DFT results

Within SevenNet-l3i5 (machine-learned potential), RbO3I (No. 160) is found to have an average volume per atom of 19.9 Å³/atom. When RbO3I (Pm-3m) is measured, the volume is 18.47 Å³/atom (diffraction).
Within HSE06@PBE, the (10-10) cinnabar cadmium(II) telluride surface (film thickness 13.1 Å) is found to have an E_vac − E_VBM of 4.88 eV. In experiments on CdTe (F-43m), the ionisation energy is 5.9 eV (photoemission threshold).
Within PBE, In(Zn) in ordered Mg0.75Zn0.25S (No. 187) (1 out of 4) (remark: doubtful: it includes the strain energy of another functional's geometry) is found to have a substitutional energy of 0.95 eV.
K4TaBiSb2O12 (No. 139) was studied in SevenNet-l3i5 (machine-learned potential), where its modulus of rigidity (Hill average) equals 94.50 GPa, its E_Hill equals 224.3 GPa, its maximum phonon frequency at Γ (simulation cell) equals 819.3 cm^-1 and its K2TaSbO6–K2BiSbO6 mixing energy (P4/mmm endmembers as reference) equals 5.249 meV atom⁻¹.
the (001) magnesium monoxide surface (No. 225) (film thickness 8.3 Å) was studied in PBE, where its E_vac − E_VBM equals 5.16 eV. As measured, MgO (Fm-3m) has an ionisation energy of 6.7 eV (MIES).
Within PBEsol, CaCdF4 (No. 166) is found to have an average volume per atom of 13.1 Å³/atom.
Within PBEsol, the (010) surface of W3Mo2 (Fmmm) (4.5 Å film) is found to have a γ_surf of 3.23 J m⁻².
Within PBEsol, a neutral Si vacancy (next to 4 Ni) in CoNi3Si8 (Cmmm) (24-atom cell, from the pure elements) is found to have a formation enthalpy of 1.57 eV.
the (10-10) MgCo2 surface (No. 194) (film thickness 8.2 Å) was studied in PBEsol, where its net spin moment equals 0.95 μB per atom.
Within HSE06@PBE, GaAlO3 (Cm) is found to have a calculated maximum gap around the Fermi energy of 4.675 eV and a calculated electronic gap between occupied and empty levels of 4.675 eV. Experimentally, GaAlO3 (alloy, R-3c) has a band gap of 6.45 eV (film, XPS energy-loss onset).
Neutral V(Mo) in AlB2-type molybdenum diboride (cell size N_atoms = 24) was studied in r2SCAN, where its average outward displacement of the defect's nearest neighbors equals -0.044 Å and its largest displacement of a host atom equals 0.047 Å.
A neutral B interstitial in Ti2ReB2 (P4/mbm) (30-atom cell, from the pure elements) was studied in MACE-MPA-0 (machine-learned potential), where its formation enthalpy equals 1.86 eV.
the (11-20) IrCo surface (No. 166) (film thickness 9.2 Å) was studied in PBE, where its density of states within about 0.2 eV of the Fermi energy equals 1.427 states/eV per atom, its spin polarization ratio near the Fermi energy equals -13.20 % and its largest local magnetic moment (spin contribution) equals 1.783 Bohr magnetons.
Neutral V(Pb) in ScPb2TaO6 (No. 38) (cell size N_atoms = 30) was studied in PBEsol, where its average outward displacement of the defect's nearest neighbors equals 0.240 Å and its largest displacement of a host atom equals 0.648 Å.
Within r2SCAN+rVV10, a 2D slab of molybdic oxide-II (No. 11) (1 monolayer) is found to have an electron affinity of 6.90 eV. When MoO3 (Pnma) is measured, the electron affinity is 6.4 eV.
the (001) Ti2Pd3 surface (No. 63) (film thickness 4.6 Å) was studied in r2SCAN, where its density of states within about 0.2 eV of the Fermi energy equals 0.890 states/eV per atom.